Calculated properties

With MACE-MPA-0 (machine-learned potential), we obtain for RuTiAl2 (Fm-3m) a formation energy of -0.47 eV/atom.

With PET-OMAD-S (machine-learned potential), we obtain for BeGeBi2 (P3m1) a formation energy of 0.28 eV/atom.

With vdW-DF-C09, we obtain for NiP2SnSe6 (C2) a formation energy of -0.13 eV/atom.

Calculations on LiEu4Sb2 (I-42d) with PBE+U yield a formation energy of -0.66 eV/atom.

Calculations on RuCoNi2 (C2/m) with LDA yield a formation energy of 0.11 eV/atom.

Calculations on ZrCo2NiGe4 (Pm) with PBEsol yield a formation energy of -0.29 eV/atom.

Calculations on RuPdGe (P4/nmm) with PBEsol yield a formation energy of -0.11 eV/atom.

With TPSS, we obtain for CaZn3O4 (I-42m) a formation energy of -1.77 eV/atom.

With revTPSS, we obtain for IrCu (R-3m) (remark: doubtful: it includes the strain energy of another functional's geometry) a formation energy of 0.12 eV/atom.

As measured, TiH2 (Fm-3m) has a formation enthalpy of -140 kJ/mol. Calculations on TiH2 (P42/mnm) with PBEsol yield a formation energy of -0.35 eV/atom.

With PBEsol, we obtain for cadmoindite (cadmium indium sulfide) a formation energy of -0.65 eV/atom.

Calculations on KInPI (R3m) with PET-OMat-S (machine-learned potential) yield a formation energy of -0.61 eV/atom.

Calculations on In2GaN2As (P3m1) with PBEsol yield a formation energy of 0.01 eV/atom.

In the lab, SrPbO3 (Pnma) shows a formation enthalpy of -949.4 kJ/mol (powder, 298.15 K, isoperibol solution calorimetry in 6M HCl). With MACE-MPA-0 (machine-learned potential), we obtain for strontium plumbate (P3m1) a formation energy of -1.69 eV/atom.

With PBE+U, we obtain for KLa2VO6 (C2/m) a formation energy of -3.19 eV/atom.

Calculations on ordered Al0.5InGa0.5O3 (R3) with LDA yield a formation energy of -2.34 eV/atom.